Mn2Ni2Cu in I4mm / DFT-r2SCAN / E_f: -0.17 eV per atom
K2Ag2TiS4 in C222 / r2SCAN+rVV10 / density: 3.53 g/cm3 / decomposition energy (negative if stable): -20 meV/atom / atomization energy per atom: 3.95 eV per atom
kalicinite (KHCO3) / r2SCAN+rVV10 / E_f: -1.66 eV per atom [measured: formation enthalpy = -229.3 kcal/mol (298 K)]
LiCuFe2S4 in I-4 / DFT-r2SCAN / largest atomic magnetic moment: 3.41 μB / saturation magnetisation μ_0M_s: 0.00 T / energy gain of the FM state over the most stable alternative spin configuration: -456 meV per magnetic atom
ZnCN2 in R-3m / r2SCAN+rVV10 / net spin moment: 0.00 Bohr magnetons per atom
Li8Fe3Pd9 in P4/mmm / DFT-r2SCAN / V/N: 12.9 A^3/atom
Ba2SrCl6 (barium strontium chloride) in P-6 / r2SCAN+rVV10 / net spin moment: 0.00 Bohr magnetons per atom
Ca2FeN2 (calcium iron nitride) in I4/mmm / DFT-r2SCAN / density: 3.48 g/cm3 / atomization energy per atom: 4.46 eV per atom / Fermi-level density of states: 0.52 per eV per atom
Ti8Ni8In3 in P4/m / DFT-r2SCAN / E_f: -0.31 eV per atom
BeGeN2 in Pmc21 / the RPA on formation and cohesion (on PBEsol's orbitals) / cohesive energy in the random-phase approximation: 4.85 eV per atom / E_f (RPA): -0.73 eV per atom
NaFe2As2 (sodium iron arsenide) in I4/mmm / DFT-r2SCAN / largest atomic magnetic moment: 2.88 μB / saturation magnetisation μ_0M_s: 0.00 T / energy gain of the FM state over the most stable alternative spin configuration: -202 meV per magnetic atom
AgBi2SbO6 in R3 / r2SCAN+rVV10 / net spin moment: 0.00 Bohr magnetons per atom
La2SiO4Se in P2/c / DFT-PBE / density: 5.44 g/cm3 / decomposition energy (negative if stable): 20 meV/atom / atomization energy per atom: 6.53 eV per atom [measured: La2SiO4Se (orthorhombic, Pbcm): density = 5.813 g/cm³ (single crystal, 111 K, calculated from X-ray cell)]
Rh-Pt-Al compound Rh5Pt2Al6 in R-3m / DFT-r2SCAN / V/N: 13.6 A^3/atom
BeMn2O4 in I41/amd / r2SCAN+U / E_f: -2.21 eV per atom
scheelite CaCrO4 / DFT-r2SCAN / net spin moment: 0.00 Bohr magnetons per atom
Y2Mn2C3 (yttrium manganese carbide) in C2/m / DFT-r2SCAN / V/N: 13.4 A^3/atom
Gd-Hg compound GdHg in Pm-3m / DFT-r2SCAN / E_f: -0.55 eV per atom
Al3AsO6 in R3 / r2SCAN+rVV10 / E_f: -2.78 eV per atom
C15 CaPd2 in Fd-3m / DFT-r2SCAN / E_f: -0.72 eV per atom
La-Ni-Ir compound LaNiIr4 in Cmmm / DFT-r2SCAN / largest atomic magnetic moment: 0.22 μB / saturation magnetisation μ_0M_s: 0.09 T / absolute value of the spin polarization at EF: 3 % / energy gain of the FM state over the most stable alternative spin configuration: 2.5 meV per magnetic atom
AgCuBr2 (silver copper bromide) in I-42d / DD-r2SCANH with spin-orbit coupling / difference between the lowest direct and fundamental band gaps (E_dir − Eg) in DD-r2SCANH: 0.00 eV
NiPtF6 (nickel platinum fluoride) in Fdd2 / DFT-PBE / largest atomic magnetic moment: 1.65 μB / saturation magnetisation μ_0M_s: 0.18 T / energy gain of the FM state over the most stable alternative spin configuration: 0.0 meV per magnetic atom [measured: NiPtF6 (phase not stated): saturation moment per atom = 0.138 μB (4.2 K)]
Sr3LuNiO6 (strontium lutetium nickel oxide) in R-3c / DFT-r2SCAN (remark: the magnetic order is undecided) / largest atomic magnetic moment: 0.96 μB / saturation magnetisation μ_0M_s: 0.08 T / absolute value of the spin polarization at EF: 100 %
(NH4)2B4O7·H2O in C2 / r2SCAN+rVV10 / V/N: 9.1 A^3/atom
FeAlO3(OH) in C2/m / r2SCAN+rVV10 / calculated Eg: 0.96 eV
CaNiF5 (calcium nickel fluoride) in P-1 / r2SCAN+U / density: 3.38 g/cm3 / decomposition energy (negative if stable): -3 meV/atom
Ti2O3 (titanium oxide) in Immm / DFT-r2SCAN / density: 4.54 g/cm3 / atomization energy per atom: 6.74 eV per atom / Fermi-level density of states: 0.495 per eV per atom [measured: Ti2O3 (R-3c): cohesive energy = 6.7 eV per atom (heat of atomization of crystalline solid); Ti2O3 (trigonal, R-3c): density = 4.6 g/cm³]
ordered Na0.5Li1.5Te in Pmn21 / DFT-r2SCAN / density: 3.59 g/cm3 / decomposition energy (negative if stable): 34 meV/atom / atomization energy per atom: 2.88 eV per atom
FeGaN2 (iron gallium nitride) in I-42d, double counting: following, kelvin: 600 / PBEsol+DMFT at 600 K, paramagnetic / Eg (DMFT, paramagnetic): 2.4 eV / largest long-lived local moment of the paramagnet along a single axis from dynamical mean-field theory: 4.5 μB / maximum DMFT instantaneous local moment √⟨m_z²⟩: 4.53 μB
KLaCrOsO6 in F-43m / DFT-r2SCAN / net spin moment: 0.60 Bohr magnetons per atom
KI (potassium iodide) in Fm-3m / r2SCAN+rVV10 / V/N: 43.0 A^3/atom [measured: volume = 44.09 Å³/atom (diffraction)]